Computed values

Within PBEsol, AgInTe2 (I-42d) is found to have a cell volume per atom of 33.0 A^3/atom. In the lab, it shows a volume of 33.02 Å³/atom (diffraction). rock-salt GeTe was studied in PBEsol0, where its cell volume per atom equals 25.6 A^3/atom. When it is measured, the volume is 27.16 Å³/atom (diffraction). SrCo2As2 (I4/mmm) was studied in SevenNet-l3i5 (machine-learned potential), where its cell volume per atom equals 18.4 A^3/atom. Within GFN1-xTB (tight binding), In₄AlN₅ (R3m) is found to have a cell volume per atom of 16.4 A^3/atom. ScGe (P2₁/m) was studied in r2SCAN+SOC, where its cell volume per atom equals 19.1 A^3/atom. Within PET-MAD-S 1.6 (machine-learned potential), FrYSe₂ (R3̄m) (-1.6% uniaxial strain along [11-20]) is found to have a cell volume per atom of 33.6 A^3/atom. LaPtSn (P6̄m2) was studied in LAK, where its cell volume per atom equals 26.2 A^3/atom. In the lab, LaPtSn (Pnma) shows a volume of 23.63 Å³/atom (diffraction). Within r2SCAN, BaBTe₃ (P1) is found to have a cell volume per atom of 36.6 A^3/atom. Within PET-OMat-S (machine-learned potential), Ag₃ScIn₂Se₆ (C2/m) is found to have a cell volume per atom of 28.3 A^3/atom. Within PET-OMAD-S (machine-learned potential), BaCuZn₃ (I4mm) (remark: doubtful: it relaxed to a cell whose proportions differ from the given one's by over 8%) is found to have a cell volume per atom of 20.4 A^3/atom. Within PET-OMat-S (machine-learned potential), ZnCN₂ (C2/m) is found to have a cell volume per atom of 11.0 A^3/atom. In the lab, ZnCN2 (I-42d) shows a volume of 13.16 Å³/atom (293 K, diffraction). TiNi5 (Cmmm) was studied in r2SCAN, where its cell volume per atom equals 11.1 A^3/atom. Cd₆S₂Te₃Se (P1) was studied in PBEsol, where its cell volume per atom equals 29.7 A^3/atom. TiNb2Al (P42/mmc) was studied in r2SCAN, where its cell volume per atom equals 17.2 A^3/atom. Within vdW-DF3-opt2, HfSe₂ (P2₁/c) is found to have a cell volume per atom of 22.8 A^3/atom. Ti₃Zn₂CuGa₆ (C2/m) was studied in PET-OMat-S (machine-learned potential), where its cell volume per atom equals 15.1 A^3/atom. Within r2SCAN, Ti₂PtAu (P4/mmm) is found to have a cell volume per atom of 15.8 A^3/atom. AgInC₄N₄ (P4̄3m) was studied in PBEsol, where its cell volume per atom equals 25.4 A^3/atom. Within PET-MAD-S 1.6 (machine-learned potential), RaCu₂Cl₆ (Immm) is found to have a cell volume per atom of 24.7 A^3/atom. Na₂In₃Br₅ (C2/m) was studied in r2SCAN, where its cell volume per atom equals 32.1 A^3/atom. HfCo₂Ag (P4/mmm) was studied in r2SCAN, where its cell volume per atom equals 14.1 A^3/atom. ZrSi₂C₃ (Pmm2) was studied in MS-B86bl, where its cell volume per atom equals 12.4 A^3/atom. Within r2SCAN, β-InCl is found to have a cell volume per atom of 29.5 A^3/atom. As measured, InCl (P213) has a volume of 29.56 Å³/atom (diffraction). MgCd₃Se₄ (P4̄3m) was studied in r2SCAN, where its cell volume per atom equals 28.2 A^3/atom.